First-principles data

At the B3LYP level, Cu3PS4 (Pmn21) shows a unit-cell parameter a of 7.448 Å, a lattice constant b of 6.459 Å and a c of 6.180 Å. Experimentally, it has a = 7.282, b = 6.339, c = 6.075 Å (diffraction, on the paper's own axes).
At the B3LYP level, Rb2In2(Te4O10)(TeO3)2 (P-1) shows a unit-cell parameter a of 5.882 Å, a lattice constant b of 7.837 Å, a c of 11.383 Å, an interaxial angle alpha of 79.80 degrees, an angle between the a and c axes of 89.66 degrees and a unit-cell parameter γ of 72.61 degrees.
At the optB86b-vdW level, ReSi (P213) shows a unit-cell parameter a of 4.787 Å. Experiment gives ReSi (P213) a = 4.775 Å (FeSi type).
At the PBE0 level, L12 CrPt3 shows a unit-cell parameter a of 3.910 Å. Experimentally, it has a = 3.874 Å (quoted Cr-Cr distance along the cube edge).
At the LAK level, Tl3PS4 (Pnma) shows a unit-cell parameter a of 9.052 Å, a lattice constant b of 11.290 Å and a c of 9.294 Å. Measurements on Tl3PS4 (Pnma) find a = 8.733, b = 10.849, c = 8.959 Å (diffraction, on the paper's own axes).
According to rev-vdW-DF2, Bi2ZnB2O7 (Pba2) has a unit-cell parameter a of 10.864 Å, a lattice constant b of 10.997 Å and a c of 4.926 Å. Experimentally, it has a = 10.823, b = 11.016, c = 4.884 Å (293 K, diffraction, on the paper's own axes).
At the rev-vdW-DF2 level, monoclinic SrCrO4 shows a unit-cell parameter a of 6.738 Å, a lattice constant b of 7.402 Å, a c of 8.602 Å and an angle between the a and c axes of 126.65 degrees. In experiments on it, a = 7.065, b = 7.376, c = 6.741 Å (monazite-type, P21/n setting, powder XRD, on the paper's own axes).
According to RPBE, alpha-BeCl2 (Ibam) (remark: it relaxed far from the starting structure) has a unit-cell parameter a of 6.526 Å, a lattice constant b of 11.830 Å and a c of 5.312 Å. Measurements on it find a = 5.285, b = 9.807, c = 5.227 Å (diffraction, on the paper's own axes).
At the r²SCAN-L level, Cs3Bi2I6Cl3 (P-3m1) shows a unit-cell parameter a of 8.337 Å and a c of 10.094 Å. In the lab, it shows a = 8.244, c = 10.034 Å (trigonal layered <111> halide perovskite, 300 K, synchrotron powder XRD refinement).
According to DFT-PBEsol, NaLuS2 (R-3m) has a unit-cell parameter a of 3.855 Å and a c of 19.768 Å. Experiment gives NaLuS2 (R-3m) a = 3.891, c = 19.85 Å (300 K, diffraction).
At the DFT-r2SCAN level, hexagonal Pd2Si shows a unit-cell parameter a of 6.472 Å and a c of 3.522 Å. Experiment gives it a = 6.493 Å (Fe2P type).
At the BLYP level, KAg11V4O16 (Pbca) (remark: it relaxed far from the starting structure) shows a unit-cell parameter a of 10.402 Å, a lattice constant b of 18.551 Å and a c of 10.928 Å.
According to HSE06+D3, half-Heusler TiNiSn has a unit-cell parameter a of 5.797 Å. In the lab, it shows a = 5.941 Å (AgAsMg type, powder).
At the SCAN level, B2 LuIr (Pm-3m) shows a unit-cell parameter a of 3.313 Å. When it is measured, a = 3.33 Å (CsCl type).
At the r²SCAN0 level, AgSbO3 (Fd-3m) shows a unit-cell parameter a of 10.213 Å. When AgSbO3 (Fd-3m) is measured, a = 10.32 Å (pyrochlore type, X-ray powder diffraction).
At the DFT-PBE level, spherocobaltite (CoCO3) shows a unit-cell parameter a of 4.690 Å and a c of 15.042 Å. In experiments on it, a = 4.66, c = 15.08 Å (G0_1 type).
At the revTPSS level, hexagonal WC (P-6m2) shows a unit-cell parameter a of 2.899 Å and a c of 2.836 Å. In experiments on WC (P-6m2), a = 2.906, c = 2.838 Å (hexagonal, X-ray diffraction).
According to DFT-r2SCAN, beta-pyrochlore RbOs2O6 has a unit-cell parameter a of 10.113 Å. Experimentally, RbOs2O6 (Fd-3m) has a = 10.114 Å (β-pyrochlore).
At the vdW-DF-cx level, AuCl3 (P21/c) shows a unit-cell parameter a of 6.563 Å, a lattice constant b of 11.059 Å, a c of 6.418 Å and an angle between the a and c axes of 113.55 degrees. In experiments on AuCl3 (P21/c), a = 6.57, b = 11.04, c = 6.44 Å (X-ray cell quoted from Acta Cryst. 11, on the paper's own axes).
According to r²SCAN+D4, Bi2Hg3S2Cl8 (C2/m) has a unit-cell parameter a of 13.042 Å, a lattice constant b of 7.442 Å, a c of 9.318 Å and an angle between the a and c axes of 117.16 degrees. In experiments on it, a = 12.938, b = 7.383, c = 9.261 Å (on the paper's own axes).
At the r²SCAN+D3 level, Heusler Pd2TiSn (Fm-3m) shows a unit-cell parameter a of 6.381 Å. Experiment gives it a = 6.335 Å (cubic MnCu2Al-type full Heusler, 300 K, powder XRD).
At the B3LYP level, half-Heusler LaPdBi shows a unit-cell parameter a of 7.030 Å. Measurements on it find a = 6.82 Å.
At the DFT-r2SCAN level, σ-Ta2Al shows a unit-cell parameter a of 9.893 Å and a c of 5.187 Å. When Ta2Al (P42/mnm) is measured, a = 9.828, c = 5.232 Å (Nb2Al type).
According to r²SCAN0, hP12-WB2 (P63/mmc) has a unit-cell parameter a of 3.004 Å and a c of 13.818 Å. Measurements on it find a = 2.985, c = 13.878 Å (W2B5 type, arc-melted, X-ray powder diffraction).
At the BLYP level, RbTbSe2 (R-3m) shows a unit-cell parameter a of 4.341 Å and a c of 24.316 Å. When it is measured, a = 4.22, c = 23.631 Å (153 K, X-ray diffraction).
According to BLYP, wurtzite InN has a unit-cell parameter a of 3.625 Å and a c of 5.877 Å. Experimentally, InN (P63mc) has a = 3.548 Å (wurtzite, 298 K).
According to r²SCANh, GdPdBi (F-43m) has a unit-cell parameter a of 6.719 Å. Experiment gives GdPdBi (F-43m) a = 6.68 Å (single crystal, XRD on crystal facets).
At the DFT (LDA) level, Li2SO4·H2O (P21) shows a unit-cell parameter a of 5.352 Å, a lattice constant b of 4.662 Å, a c of 7.996 Å and an angle between the a and c axes of 106.71 degrees. Experiment gives Li2SO4·H2O (P21) a = 5.448, b = 4.834, c = 8.141 Å (single crystal, 90 K, single-crystal X-ray diffraction, on the paper's own axes).
At the vdW-DF2 level, CsOs2O6 (Fd-3m) shows a unit-cell parameter a of 10.408 Å. In experiments on it, a = 10.149 Å (β-pyrochlore).
At the PBE+D3 level, Mo2N (I41/amd) shows a unit-cell parameter a of 4.224 Å and a c of 7.935 Å. Experimentally, it has a = 4.2, c = 8.01 Å (tetragonal).
According to DFT-PBEsol, chalcopyrite AgInS2 (I-42d) has a unit-cell parameter a of 5.800 Å and a c of 11.342 Å. Measurements on it find a = 5.828, c = 11.19 Å (chalcopyrite, L.T., 298 K).
At the r²SCAN+rVV10 level, Na2O2 (P-62m) shows a unit-cell parameter a of 6.130 Å and a c of 4.413 Å. Measurements on it find a = 6.22, c = 4.47 Å.